First-principles data

r2SCAN gives BeMgN4Si2 (I-4) a volume of 9.4 A^3/atom.

Experiment gives Pb (Fm-3m) a volume of 30.33 Å³/atom (diffraction). r2SCAN predicts that Pb (Fm-3m) has a volume of 31.2 A^3/atom.

ab initio molecular dynamics (r²SCAN, at a learned potential's melting point) gives Cd4Ho (Imma) an AIMD crystal volume at the calculated melting temperature of 23.96 A^3/atom.

HSE06 predicts that scheelite-type potassium periodate has a theoretical bandgap of 4.44 eV.

In experiments on Cr8O21 (P-1), the formation enthalpy is -4677.7 kJ/mol (298 K). r2SCAN gives Cr8O21 (P-1) an enthalpy of formation of -1.83 eV atom⁻¹.

r²SCAN+rVV10 gives BBaS3 (P1) an enthalpy of formation of -1.28 eV atom⁻¹.

diffusion Monte Carlo on cohesion (with LDA's fixed nodes, against r²SCAN+rVV10) gives Ca3PSb (Pm-3m) a DMC correction to E_coh of -0.35 eV atom⁻¹.

r²SCAN+U predicts that Na5Ni9O16 (P2/m) has a maximum local magnetic moment of 1.67 μ_B, a volume magnetization μ0M of 0.19 T, an absolute spin polarisation at the Fermi level of 100 % and a magnetic energy difference ΔE = E_other − EFM (lowest-energy other order) of -37 meV per magnetic atom.